P2TeO7 (P1, #1) by HSE06 -> calculated smallest direct band-gap energy Eg,dir 5.03 eV
B2As4O9 (R3) by HSE06 -> calculated smallest direct band-gap energy Eg,dir 5.29 eV
TlB2F7 (R-3m) by r2SCAN0 -> calculated smallest direct band-gap energy Eg,dir 8.80 eV, calculated SOC-corrected band gap 8.32 eV, theoretical density 3.90 g/cm^3, E_hull (compound itself excluded from the hull) 29 meV per atom
CdBe3Te4 (I-42m, #121) by HSE06 -> calculated smallest direct band-gap energy Eg,dir 2.75 eV
K2Li4Te3 (I4/mmm, #139) by r2SCAN -> calculated smallest direct band-gap energy Eg,dir 3.24 eV
cubic spinel AgIn5S8 (F-43m, #216) by r2SCAN -> calculated smallest direct band-gap energy Eg,dir 0.51 eV
TlAg3S2 (R-3m) by HSE06 -> calculated smallest direct band-gap energy Eg,dir 1.37 eV, theoretical density 5.31 g/cm^3, E_hull (compound itself excluded from the hull) 48 meV per atom
NiTiAs2O6 (R3, #146) by HSE06 -> calculated smallest direct band-gap energy Eg,dir 3.65 eV
LiTeO2Br (P21/m, #11) by HSE06 -> calculated smallest direct band-gap energy Eg,dir 3.88 eV
monoclinic potassium chlorate (P21/m, #11) by HSE06 -> calculated smallest direct band-gap energy Eg,dir 7.06 eV; vs observed: band gap 8.0 eV (reflection and photoemission yield spectra)
rhombohedral perovskite lanthanum aluminate by PBE -> calculated smallest direct band-gap energy Eg,dir 4.07 eV; vs observed: band gap 5.6 eV (single crystal, optical measurement)
K2LaIO6 (Fm-3m, #225) by PBE -> calculated smallest direct band-gap energy Eg,dir 2.17 eV
Li4NH (I41/a) by HSE06 -> calculated smallest direct band-gap energy Eg,dir 3.41 eV
LuBiO4 (P2/c, #13) by PBE -> calculated smallest direct band-gap energy Eg,dir 0.48 eV
TlHg2SbTe4 (R-3m) by HSE06 -> calculated smallest direct band-gap energy Eg,dir 0.68 eV
Rb2Ag2SiTe4 (Ibam, #72) by HSE06 -> calculated smallest direct band-gap energy Eg,dir 1.74 eV